Calculated properties

Formula	Symmetry	lab value	Method	Bulk modulus [GPa]
cubic strontium molybdate(IV)	No. 221	-	r2SCAN	191
ZnP2	P41212	bulk modulus = 62.91 GPa (listed as experimental)	r2SCAN	77
orthorhombic C2AS (Ca2Al2SiO7)	No. 19	Ca2Al2SiO7 (alloy, P-421m): bulk modulus = 106.1 GPa (synchrotron X-ray diffraction)	r2SCAN	109
tetragonal Al2ZnGeAs4	No. 121	-	r2SCAN	73
monoclinic Al3YN4	No. 8	-	r2SCAN+rVV10	170
rhombohedral In3Mg20Nd6	No. 166	-	r2SCAN	44
Cd4Ge3SiP8	P-4	-	r2SCAN	76
rhombohedral hafnium tetrafluoride (HfF4)	No. 160	-	r2SCAN+rVV10	100